Computed values

## tetragonal ordered PbZr₀.₅Ti₀.₅O₃ (I4mm)
LAK results
formation energy from the elements: -2.74 eV per atom

## MnPt2Pd9 (P-3m1)
SevenNet-l3i5 (machine-learned potential) results
formation energy from the elements: -0.09 eV per atom

## trigonal AlSc₂Ga₃N₆ (P3m1)
PBE results
remark: doubtful: it includes the strain energy of another functional's geometry
formation energy from the elements: -0.97 eV per atom

## tetragonal CrTiN₂ (P4/mmm)
PBE results
V/N: 9.3 A^3/atom

## orthorhombic TiPdNi₂Si₈ (Cmmm)
PBE results
electronic DOS in a window of about ±0.4 eV centered on the Fermi energy: 0.426 states/eV per atom

## bcc Al
EAM (force field) results
V/N: 16.9 A^3/atom
experiment: Al (Fm-3m): volume = 16.60 Å³/atom (diffraction)

## monoclinic W₂SnMoSe₄Te₄ (Cm), -1% biaxial strain in the (100) plane
rev-vdW-DF2 results
a: 28.54 Å
length of lattice vector b: 3.446 Å
lattice constant c: 6.018 Å
mass density: 7.995 g/cm³
mean distance to the closest neighbouring atom: 2.649 Å
shortest Mo–neighbor distance in the first coordination shell: 2.574 Å

## hexagonal ThAu₂ (P6/mmm), at 3 GPa
r2SCAN results
V/N: 22.2 A^3/atom
experiment: ThAu2 (P6/mmm) at ambient pressure: volume = 22.25 Å³/atom (diffraction)

## monoclinic ordered Ge₁.₅Si₁.₅N₄ (Pm)
SevenNet-l3i5 (machine-learned potential) results
V/N: 11.6 A^3/atom

## monoclinic AgFeF₄ (P2₁/c)
PBE+U results
V/N: 14.5 A^3/atom

## monoclinic TaWS₄ (Cm), +3.6% uniaxial strain along [100]
PBE+D3(BJ) results
V/N: 18.5 A^3/atom

## Ga4Te3Se (P3m1), +3% uniaxial strain along [0001]
r2SCAN+D3(BJ) results
CBM effective mass: 0.17 m_0

## WTi3Si2Ge2 (Pm)
AM05 results
electronic DOS in a window of about ±0.2 eV centered on the Fermi energy: 0.545 states/eV per atom

## Rh2O3(II)-type In₂O₃
PBEsol results
V/N: 12.3 A^3/atom
experiment: In2O3 (R-3c): volume = 12.61 Å³/atom (diffraction)

## monoclinic Al₆P₅As (Cm)
optB88-vdW results
hole effective mass (harmonic mean over directions): 0.366 m_0

## CuAl2-type In₂Cu
r2SCAN+rVV10 results
electronic DOS in a window of about ±0.2 eV centered on the Fermi energy: 0.347 states/eV per atom